DFT results

| compound | symmetry | system | method | remark | result | measured |
|---|---|---|---|---|---|---|
| Hf2PtS4Se2 | #12 | - | rVV10 | without LO-TO splitting | highest zone-center phonon frequency 317 cm⁻¹ | - |
| Ru3Rh2Ag | #156 | - | DFT-r2SCAN | - | resistivity from phonons at 300 K (in the basal plane) 14.04 μΩ cm; electron-phonon coupling constant λ 0.696; electrons' mean free path at 300 K 3.985 nm | - |
| CSi3 | #12 | - | DFT-r2SCAN | - | density 2.658 g/cm³; mean distance to the nearest neighbour 1.962 Å; lattice constant a 11.61 Å; lattice constant b 3.423 Å; lattice constant c 6.154 Å; β of the conventional cell 100.4 ° | - |
| TiTa3Nb2N6 | #155 | - | optB86b-vdW | - | theoretical band gap 0.00 eV | - |
| KRb3Ge2As4 | #8 | - | DFT-r2SCAN | - | hole mass (harmonic mean over directions) 0.989 m_e; highest zone-centre vibration of the computed cell 269.2 cm⁻¹; energy of mixing from Rb2GeAs2 and K2GeAs2 in the Ibam structure 2.390 meV/atom | - |
| Y2W2O9 | #2 | - | DFT-r2SCAN | doubtful: it includes the strain energy of another functional's geometry | formation energy -3.00 eV per atom | - |
| HfV3Ga2C2 | #156 | - | DFT-r2SCAN | - | volume 12.9 Å³ per atom | - |
| CrWSb4 | #97 | - | SCAN | - | density of states within about 0.4 eV of the Fermi level 0.587 states/eV per atom; spin polarisation near the Fermi level 2.65 %; largest spin moment on one atom 3.284 μB | - |
| half-Heusler TiIrAs | #216 | +0.5% biaxial strain in the (001) plane | DFT (LDA) | - | energy relative to the unstrained cell 0.411 meV/atom; mean in-plane stress, positive in tension 1.092 GPa | - |
| PbSc2S4 | #166 | - | DFT (LDA) | - | volume 21.4 Å³ per atom | PbSc2S4 (Pnma): volume 21.40 Å³/atom (diffraction) |
| MoSi2-type Cr2Al | - | +2% uniaxial strain along [100], other dimensions held | DFT-r2SCAN | without LO-TO splitting | highest zone-center phonon frequency 395 cm⁻¹ | - |
| CaCd3O4 | #47 | - | HSEsol | - | theoretical smallest direct gap 1.656 eV | - |